Simulation summary

trigonal Sc2Ti3N4 in P-3m1, +2% (0001) biaxial strain, out-of-plane dimension fixed | DFT-r2SCAN | density of states within about 0.2 eV of the Fermi level 0.419 states/eV per atom | energy relative to the unstrained cell 14.00 meV/atom | mean in-plane stress, positive in tension 10.03 GPa
Lu3RuGa2Zn3 in P-62m | DFT-r2SCAN | density of states within about 0.2 eV of the Fermi level 0.807 states/eV per atom | shear modulus (Hill average) 38.62 GPa | Young's modulus (Hill average) 101.5 GPa | elastic constant C11 134.3 GPa | elastic constant C12 58.62 GPa | elastic constant C13 79.95 GPa
cubic LaCuO3, 4 GPa | PBEsol+SOC | density of states within about 0.2 eV of the Fermi level 0.224 states/eV per atom
cubic BePb3S4 in P-43m | DFT-r2SCAN | density of states within about 0.2 eV of the Fermi level 0.051 states/eV per atom
TiCoGe in P63/mmc | DFT (LDA) | density of states within about 0.2 eV of the Fermi level 0.794 states/eV per atom | energy relative to the P-62m structure 41.60 meV/atom
Fe4CoGa5 in P4/mmm, +1% biaxial strain in the (001) plane | DFT-PBEsol | density of states within about 0.2 eV of the Fermi level 0.970 states/eV per atom | spin polarisation near the Fermi level -67.29 % | largest spin moment on one atom 0.776 μB | energy relative to the unstrained cell 1.571 meV/atom | mean in-plane stress, positive in tension 2.374 GPa
cubic La2NiCu in Fm-3m | OFR2 | density of states within about 0.2 eV of the Fermi level 0.920 states/eV per atom | mean Fermi velocity 3.630 10⁵ m/s
hexagonal NbAu2 in P6/mmm, -4.5% (11-20) biaxial strain, out-of-plane dimension fixed | DFT (LDA) | density of states within about 0.2 eV of the Fermi level 0.299 states/eV per atom
trigonal Hg2ZnSb2 in P3m1, (0001) in-plane biaxial strain of -0.5% | DFT-PBEsol | density of states within about 0.2 eV of the Fermi level 0.400 states/eV per atom | energy relative to the unstrained cell 0.379 meV/atom | mean in-plane stress, positive in tension -0.406 GPa
WPtS4 in P-3m1 | r2SCAN+rVV10 | density of states within about 0.2 eV of the Fermi level 0.184 states/eV per atom
Ti5MoRu4 in P4/mmm | r2SCAN+rVV10 | density of states within about 0.2 eV of the Fermi level 0.487 states/eV per atom
C15 ZrMo2 in Fd-3m | DFT-r2SCAN | density of states within about 0.2 eV of the Fermi level 0.518 states/eV per atom | shear modulus (Hill average) 60.02 GPa | Young's modulus (Hill average) 163.5 GPa | elastic constant C11 265.8 GPa | elastic constant C12 162.9 GPa | elastic constant C44 66.53 GPa; vs experiment: shear modulus 66.1 GPa (longitudinal and transverse sound velocities)